When the Gd_Zr defect in K2NiF4-type Ba2ZrO4 (substitution level 1/5) is calculated with HSE06, the calculated max. energy gap near EF is 3.617 eV, the calculated occupied-unoccupied gap is 1.206 eV, the net magnetic moment of the simulation cell (spin only) is 6 μ_B and the largest atomic spin magnetic moment is 6.742 μ_B. We ran r²SCAN on the Bi_Hg defect (site 2 of 2) in CuHg2AlS4 (space group I-4, #82) (substitution level 1/10) and found that its calculated max. energy gap near EF is 0.783 eV and its calculated occupied-unoccupied gap is 0.000 eV. As measured, undoped AgAlO2 (Pna21) has a band gap of 2.8 eV (powder). We ran v2-sregTM on the Au_Ag defect in β-AgAlO2 (substitution level 1/8) and found that its calculated max. energy gap near EF is 1.169 eV and its calculated occupied-unoccupied gap is 1.169 eV. We ran HSE06 on P substituting for Se (site 2 of 2) in ScInSe2 (space group R3m) (1 in 14) and found that its calculated max. energy gap near EF is 0.420 eV and its calculated occupied-unoccupied gap is 0.000 eV.